Calculated properties

crystal  space group  system  theory  remark  result  experiment
Ta₃Nb₈ intermetallic  C2/m, #12  -  PBEsol  -  electronic DOS in a window of about ±0.4 eV centered on the Fermi energy 1.375 states/eV per atom; Hill shear modulus 41.99 GPa; isotropic Young's modulus in the Voigt–Reuss–Hill (VRH) scheme 117.3 GPa; ν_VRH 0.397; polycrystalline longitudinal sound velocity 4.705 km s⁻¹; shear sound speed (polycrystalline) 1.948 km s⁻¹  -
Zr₈N₂O₃  C2/m, #12  -  vdW-DF-cx  -  electronic DOS in a window of about ±0.4 eV centered on the Fermi energy 0.462 states/eV per atom  -
MoSiC₂  R3m, #160  neutral molybdenum monovacancy (V_Mo) (site 1 of 2), 32-atom host supercell  PBEsol  -  electronic DOS in a window of about ±0.4 eV centered on the Fermi energy 0.382 states/eV per atom  -
CrPdAs  P-62m  P substituting for As (next to 6 Cr and 3 Pd), 16.7% P  LDA  -  electronic DOS in a window of about ±0.4 eV centered on the Fermi energy 0.655 states/eV per atom; spin polarization around the Fermi energy 24.53 %; total spin moment m_s of the cell 17.09 μ_B; maximum spin magnetic moment on a single atom 2.512 μ_B  -
zirconium niobium nickel silicide ZrNbNi₂Si₄  P4mm, #99  -  MS-PBEl  -  electronic DOS in a window of about ±0.4 eV centered on the Fermi energy 0.572 states/eV per atom  -
nickel aluminum carbide Ni₉Al₃C  P4/mmm, #123  lead dopant on an aluminum site (Pb_Al) (site 1 of 2), dopant: Pb, 16.7%  OFR2  doubtful: the average over energy may be far from the value at the Fermi level itself, and can even change the other way  electronic DOS in a window of about ±0.4 eV centered on the Fermi energy 0.605 states/eV per atom  -
platinum selenide Pt₃Se₄  I4₁/amd, #141  antimony dopant on a platinum site (Sb_Pt) (6-fold site), 1 in every 12 substituted  r²SCAN  -  electronic DOS in a window of about ±0.4 eV centered on the Fermi energy 0.355 states/eV per atom  -
YPtAg intermetallic  P2₁/m, #11  -  r²SCAN+D3(BJ)+SOC  -  electronic DOS in a window of about ±0.4 eV centered on the Fermi energy 0.433 states/eV per atom  -
scandium platinum iridium germanide Sc₂Pt₃IrGe₄  C222, #21  aluminum dopant on a germanium site (Al_Ge) (site 1 of 3), 1 in every 12 substituted  LDA  -  electronic DOS in a window of about ±0.4 eV centered on the Fermi energy 0.471 states/eV per atom  -
Mg₂Rh₃In intermetallic  Cmmm, #65  neutral antisite magnesium on the rhodium sublattice (Mg_Rh) (next to 2 In and 6 Mg), 54-atom host supercell  OFR2  -  electronic DOS in a window of about ±0.4 eV centered on the Fermi energy 0.421 states/eV per atom  -
W₄TaS₈Se₂  P1, #1  phosphorus dopant on a selenium site (P_Se) (site 2 of 2), 1 in every 4 substituted  GFN1-xTB (tight binding)  doubtful: the average over energy may be far from the value at the Fermi level itself, and can even change the other way  electronic DOS in a window of about ±0.4 eV centered on the Fermi energy 0.364 states/eV per atom  -
copper aluminum sulfide Cu₃AlS₄  I-42m, #121  -  LDA  -  electronic DOS in a window of about ±0.4 eV centered on the Fermi energy 0.601 states/eV per atom  -
TiMnFe4  F-43m  Nb substituting for Ti, 1 in 4  r²SCAN  doubtful  electronic DOS in a window of about ±0.4 eV centered on the Fermi energy 0.582 states/eV per atom; spin polarization around the Fermi energy -8.67 %; total spin moment m_s of the cell 46.38 μ_B; maximum spin magnetic moment on a single atom 3.659 μ_B  -
SrRuSn3  I4mm  Al substituting for Sn (6-fold site), 1 in 15  PBEsol  doubtful: the cells may differ in a second way, such as a distortion that only some of them made, so their differences needn't come from the stated change  electronic DOS in a window of about ±0.4 eV centered on the Fermi energy 0.595 states/eV per atom  -
CuInCr4Se8  I-4m2  Bi substituting for Se (next to 3 Cr and 1 Cu), 1 in 16  PBEsol  -  electronic DOS in a window of about ±0.4 eV centered on the Fermi energy 0.243 states/eV per atom; spin polarization around the Fermi energy 41.87 %; total spin moment m_s of the cell 22.56 μ_B; maximum spin magnetic moment on a single atom 2.918 μ_B  -
Nb2WMoSe8  P3m1  neutral Nb vacancy (site 2 of 2), 36-atom cell  GFN1-xTB (tight binding)  doubtful: it relaxed to a cell whose proportions differ from the given one's by over 8%  electronic DOS in a window of about ±0.4 eV centered on the Fermi energy 0.607 states/eV per atom  -
Ir₂Ga₉ intermetallic  Pc, #7  zinc dopant on a gallium site (Zn_Ga) (site 4 of 9), 1 in every 36 substituted  HSE03  -  electronic DOS in a window of about ±0.4 eV centered on the Fermi energy 0.185 states/eV per atom  -
MgAgCu intermetallic  P4/nmm, #129  zinc dopant on a copper site (Zn_Cu), 1 in every 8 substituted  r²SCAN  -  electronic DOS in a window of about ±0.4 eV centered on the Fermi energy 0.261 states/eV per atom  -
tetragonal V₂ZnO₄  -  -  PBEsol  not the ground state  electronic DOS in a window of about ±0.4 eV centered on the Fermi energy 0.655 states/eV per atom; spin polarization around the Fermi energy 70.75 %; maximum spin magnetic moment on a single atom 1.499 μ_B  ordered moment 0.65 μB (for V, 1.8 K, neutron powder diffraction)
Co₂PdAl₃ intermetallic  P4/mmm, #123  -  HSE06  -  electronic DOS in a window of about ±0.4 eV centered on the Fermi energy 0.180 states/eV per atom  -
RhPdGa intermetallic  I4mm, #107  neutral antisite palladium on the gallium sublattice (Pd_Ga), 27-atom host supercell  BEEF-vdW  -  electronic DOS in a window of about ±0.4 eV centered on the Fermi energy 0.769 states/eV per atom  -
LaAg₄Zn₈ intermetallic  C2/m, #12  neutral carbon interstitial (Cᵢ), 26-atom host supercell  PBEsol  -  electronic DOS in a window of about ±0.4 eV centered on the Fermi energy 0.406 states/eV per atom  -
GaZr₄C₂P  P-6m2, #187  hafnium dopant on a zirconium site (Hf_Zr) (site 2 of 2), dopant: Hf, 25%  HSE06  -  electronic DOS in a window of about ±0.4 eV centered on the Fermi energy 0.289 states/eV per atom  -
NiAl2O4  I41/amd  -  TM  -  electronic DOS in a window of about ±0.4 eV centered on the Fermi energy 0.385 states/eV per atom; spin polarization around the Fermi energy -100 %; maximum spin magnetic moment on a single atom 1.632 μ_B  -
tantalum tungsten molybdenum nitride TaWMo₂N₄  C2, #5  neutral molybdenum monovacancy (V_Mo) (site 1 of 2), 24-atom host supercell  HSE06  -  electronic DOS in a window of about ±0.4 eV centered on the Fermi energy 0.254 states/eV per atom  -
ZrPS  C2/m, #12  selenium dopant on a sulfur site (Se_S), 1 in every 10 substituted  HSE06  -  electronic DOS in a window of about ±0.4 eV centered on the Fermi energy 0.120 states/eV per atom  -
magnesium aluminum boride Mg₃AlB₈  P6/mmm, #191  neutral antisite magnesium on the aluminum sublattice (Mg_Al), 48-atom host supercell  r²SCAN  -  electronic DOS in a window of about ±0.4 eV centered on the Fermi energy 0.188 states/eV per atom  -
Fe5B2Si  I4/mcm  Pt substituting for Si, 1 in 4  PBEsol  doubtful: it relaxed to a cell whose proportions differ from the given one's by over 8%  electronic DOS in a window of about ±0.4 eV centered on the Fermi energy 0.899 states/eV per atom; spin polarization around the Fermi energy -33.36 %; total spin moment m_s of the cell 33.56 μ_B; maximum spin magnetic moment on a single atom 1.938 μ_B  -
indium tin selenide InSnSe₃  P-1, #2  neutral tin interstitial (Snᵢ), 30-atom host supercell  LDA  doubtful: the average over energy may be far from the value at the Fermi level itself, and can even change the other way  electronic DOS in a window of about ±0.4 eV centered on the Fermi energy 0.202 states/eV per atom  -
ordered WSi₁.₅Ge₀.₅  Amm2, #38  -  TASK  -  electronic DOS in a window of about ±0.4 eV centered on the Fermi energy 0.290 states/eV per atom  -
Sr₃ScIn₁₂ intermetallic  P4/mmm, #123  -  HISS  -  electronic DOS in a window of about ±0.4 eV centered on the Fermi energy 0.426 states/eV per atom  -
Ba2FeNbO6  P4/mmm  Ta substituting for Nb, 1 in 4  PBEsol  not the ground state  electronic DOS in a window of about ±0.4 eV centered on the Fermi energy 0.216 states/eV per atom; spin polarization around the Fermi energy -44.72 %; total spin moment m_s of the cell 15.68 μ_B; maximum spin magnetic moment on a single atom 3.421 μ_B  -